With PBE, we obtain for orthorhombic AuCuNiSn [Pmn21, #31] (-0.5% [001] uniaxial strain) a longest Au–neighbour distance in the first coordination sphere of 2.951 angstrom and a mean ε_trans of 0.193 %. With r2SCAN, we obtain for hcp Ru [P63/mmc, #194] (-1.2% biaxial strain parallel to (11-20)) a calculated band gap E_g of 0.00 eV. Experimentally, unstrained Ru (hexagonal, P63/mmc) has a band gap of 0 eV (a metal, no gap). Calculations on trigonal PbSeTeZn [P3m1, #156] with LDA yield a calculated direct band gap of 0.942 eV. With revPBE, we obtain for monoclinic AlGaInN3 [Cm, #8] an orientationally averaged effective hole mass (harmonic average) of 0.498 mₑ. Calculations on tetragonal HfO8TiZr2 [I-42m, #121] with PBEsol yield an orientationally averaged effective hole mass (harmonic average) of 1.579 mₑ. Calculations on orthorhombic MoS4Zr [Cmmm, #65] (at a pressure of 1 GPa) with r2SCAN yield an a of 8.473 angstrom, a lattice parameter b of 8.554 angstrom, a c of 3.442 angstrom, a density ρ of 4.198 g cm⁻³, a mean NN distance of 2.424 angstrom and a shortest Mo–neighbor distance in the first coordination shell of 2.391 angstrom. Calculations on a sheet of HfSnSe4 (on the lattice of HfSnS4) with PBE yield a workfunction of 5.54 eV. With PBE, we obtain for cubic Mg4O8SiTi [F-43m, #216] a calculated direct band gap of 4.689 eV. With r2SCAN+rVV10, we obtain for NbW3Se8 [P-6m2] (+3% biaxial strain in the (0001) plane) a lowest zone-center optical phonon frequency (negative if imaginary) of 14.11 cm-1. With PBEsol, we obtain for BaSrZr2O6 [P4/mmm] (+2.25% shear strain between [100] and [001]) a calculated band gap E_g of 3.14 eV. With MACE-MPA-0 (machine-learned potential), we obtain for B20 MnSi [P213] (-1.2% uniaxial strain along [110]) a strain-induced change in total energy of 1.554 meV atom⁻¹ and a σ_uniaxial (tensile > 0) of -3.537 GPa. Calculations on Heusler MnPd2Sb with MS2 yield a calculated band gap E_g of 0.00 eV. With r2SCAN, we obtain for rhombohedral CNTi2 [R-3m, #166] (shear strain of +2.25% between the [0001] and [11-20] directions) a calculated band gap E_g of 0.00 eV. With PET-MAD-S 1.6+D3(BJ) (machine-learned potential), we obtain for orthorhombic NbO8TaY2 [C222, #21] (+1.2% [001] uniaxial strain) a strain-induced change in total energy of 0.594 meV atom⁻¹ and a σ_uniaxial (tensile > 0) of 1.157 GPa. Calculations on reidite (O4SiZr) [I41/a, #88] (+1% biaxial strain parallel to (100)) with PBEsol yield an orientationally averaged effective hole mass (harmonic average) of 1.429 mₑ, a strain-induced change in total energy of 2.117 meV atom⁻¹ and a mean in-plane stress σ_∥ (positive = tensile) of 3.755 GPa. Calculations on rhombohedral BiLi2NbO6 [R3, #146] (+1.5% biaxial strain parallel to (0001)) with PBEsol yield a (0001) out-of-plane strain of -0.514 %. Calculations on trigonal C3HfWZr [P3m1, #156] with PBEsol yield an E_f of -0.67 eV atom⁻¹. With r2SCAN, we obtain for rhombohedral ordered In0.4Ga0.6N [R3m, #160] (shear strain of +1.5% between the [1-100] and [11-20] directions) a mean NN distance of 1.994 angstrom, a shortest Ga–neighbor distance in the first coordination shell of 1.922 angstrom and a longest Ga–neighbour distance in the first coordination sphere of 2.022 angstrom. With PBE0, we obtain for hexagonal ordered Ge0.5Si0.5O2 [P-6m2, #187] (at a pressure of 2 GPa) a calculated direct band gap of 7.142 eV. With PBE, we obtain for Hg2TeO3 [Pma2] (remark: doubtful: it includes the strain energy of another functional's geometry) an E_f of -0.53 eV atom⁻¹. Calculations on hexagonal ordered Ru2Ge0.5Si0.5 [P-6m2, #187] with PBEsol yield an a of 4.204 angstrom, a c of 5.247 angstrom, a density ρ of 10.45 g cm⁻³, a mean NN distance of 2.479 angstrom, a shortest Ge–neighbor distance in the first coordination shell of 2.427 angstrom and a longest Ge–neighbour distance in the first coordination sphere of 2.768 angstrom. Calculations on AgCl6Cs2Sb double perovskite with PBEsol (remark: without LO-TO splitting) yield a highest optical phonon frequency at Γ of 269 cm-1. When AgCl6Cs2Sb (Fm-3m) is measured, the highest zone-centre phonon is 288 cm⁻¹ (powder, Raman). With PET-MAD-S 1.6+D3(BJ) (machine-learned potential), we obtain for tetragonal K2NbO6Sb [P4/mmm, #123] (at a pressure of 15 GPa) an average volume per atom of 11.7 A^3/atom. With PBE, we obtain for WZ AsIn a bulk modulus K of 49 GPa. When AsIn (zincblende, F-43m) is measured, the bulk modulus is 60 GPa.